Calculated properties

InGaN2 (space group Pmc21)
functional: HSE06
calculated band gap: 1.6 eV
experimental value: In0.5Ga0.5N (alloy, wurtzite, P63mc): band gap 1.75 eV (film, 295 K, optical absorption)

Ga2S2Se (space group I41md), Hg incorporated on the Ga sublattice (HgGa), 1 in 12
functional: PBEsol
remark: doubtful
total magnetization of the cell: 0.231 μB
maximum site-projected spin moment: 0.054 μB

HfS2SnTe2 (space group Cm), Sb incorporated on the Te sublattice (SbTe) (site 3 of 3), 1 in 12
functional: r2SCAN
substitutional energy: 1.0 eV

STeW, In incorporated on the W sublattice (InW) (6-fold site) in a sheet, 1 in 12
functional: r2SCAN
lattice parameter a: 3.444 angstrom
b: 5.889 angstrom
thickness t measured between outermost atomic centres: 3.664 angstrom
average distance from the dopant site to its 6 nearest neighbors: 2.767 angstrom
relative change in area per atom: 3.816 %

rhombohedral CNi3, N incorporated on the C sublattice (NC), 1 in 8
functional: r²SCAN+rVV10
DOS near E_F (about ±0.4 eV): 0.589 states/eV per atom

AlZnZr2 (space group Amm2), (010)-oriented surface, 5.0 Å film
functional: PBEsol
surface formation energy: 1.8 J m⁻²

La4PtS2Se (space group P2/m), neutral La vacancy (VLa) (next to 1 Pt, 3 S and 2 Se), 32-atom cell, from the pure elements
functional: r2SCAN
defect formation energy: 2.9 eV

CsPdRbSe2 (space group Imm2)
functional: TM
electron effective mass m*: 0.75 m_0

ordered Hf0.5Ti0.5PtSe4 (space group C2), two-dimensional (2D) nanosheet, 1 layer
functional: PBEsol
remark: doubtful: the result may have an error that comes from the set-up or the analysis
EA: 4.7 eV

SnAt2 (space group P63mc), sheet, 2 layers
functional: N12-SX
EA: 3.5 eV

Al2GeSe (space group I-42d), P incorporated on the Se sublattice (PSe), 1 in 10
functional: PBEsol
substitutional energy: 1.0 eV

AgCa5 (space group C2/m), neutral Ca vacancy (VCa) (12-fold site), 36-atom cell
functional: r²SCAN+SOC
DOS near E_F (about ±0.4 eV): 1.006 states/eV per atom

CdZn3S3Se (space group Cm), (010) surface, 5.9 Å film
functional: PBEsol
EA: 3.7 eV

Cu7Ni3 (space group C2/m), (110)-oriented surface, 10.2 Å film
functional: HSE06
calculated band gap: 0.0 eV

ordered In0.375Ga0.625Se0.75S0.25 (space group Pm), Zn incorporated on the Ga sublattice (ZnGa) (site 4 of 5), 1 in 10
functional: r²SCAN+D3(BJ)-ATM
substitutional energy: 0.6 eV

Br2CY2 (space group R-3m), two-dimensional (2D) nanosheet, 2 layers
functional: LDA (VWN)
electron effective mass m*: 0.32 m_0

HfTaTi2Se8 (space group Cm), sheet, 1 layer
functional: HSE12s
DOS near E_F (about ±0.2 eV): 0.283 states/eV per atom

ordered Si0.25Ge0.75C (space group Cm)
functional: PET-OMat-S (machine-learned potential)
volume: 12 Å³/atom

S4TaW (space group R3m), neutral Ta on the W site (TaW), 24-atom cell
functional: rVV10
DOS near E_F (about ±0.4 eV): 0.474 states/eV per atom

CaO3Zn2 (space group P3m1), Ga incorporated on the Zn sublattice (GaZn) (site 2 of 2), 1 in 8
functional: WC
calculated largest E_g near the Fermi energy: 0.957 eV
calculated occupied-unoccupied gap: 0.000 eV

Cu2InLu2 (space group P4/mbm), (100)-oriented surface, 10.9 Å film
functional: PBEsol
DOS near E_F (about ±0.2 eV): 0.782 states/eV per atom

ordered W0.75Mo0.25S0.5Te1.5 (space group Pmm2), neutral S on the W site (SW) (site 2 of 3), 48-atom cell, from the pure elements
functional: rVV10
defect formation energy: 3.1 eV

Cu2ScSi2 (space group P4/nmm)
functional: PBEsol
DOS near E_F (about ±0.4 eV): 0.306 states/eV per atom

MgMnIn4Se8 (space group R3m)
functional: PBEsol
density ρ: 5.485 g cm⁻³
mean nearest-neighbour distance: 2.630 angstrom
lattice parameter a: 7.978 angstrom
c-axis lattice parameter: 19.29 angstrom
average distance from Se to its 4 nearest neighbors: 2.688 angstrom

CaO4SiSr (space group P21/m), neutral interstitial Li (Li_i), 28-atom cell, from the pure elements
functional: LAK
remark: doubtful: it includes the strain energy of another functional's geometry
defect formation energy: 1.7 eV

Ag3Ga2Sr (space group P6/mmm)
functional: r²SCAN+D4
DOS near E_F (about ±0.4 eV): 0.427 states/eV per atom

BaSr3Pd (space group Cmc21)
functional: vdW-DF3-opt2
remark: doubtful: it includes the strain energy of another functional's geometry
formation energy: -0.3 eV atom⁻¹

Ti5Ru6Sb (space group Immm)
functional: PBEsol
remark: doubtful: the average over energy may be far from the value at the Fermi level itself, and can even change the other way
DOS near E_F (about ±0.4 eV): 0.580 states/eV per atom

CdZr (space group P4/nmm), (101)-oriented surface, 8.7 Å film
functional: LDA
calculated band gap: 0.0 eV

ordered Hg0.25Zn0.75S0.75Se0.25 (space group R3m)
functional: PBEsol
B_0: 69 GPa

O4Sn3 (space group P21/c), Ta incorporated on the Sn sublattice (TaSn) (3-fold site), 1 in 12
functional: HSE06
remark: doubtful: differences from other cells or methods may come from unequal k-meshes, smearings or other settings
maximum site-projected spin moment: 0.238 μB

O12Se4TeTi (space group P-1)
functional: HSE06
calculated band gap: 3.0 eV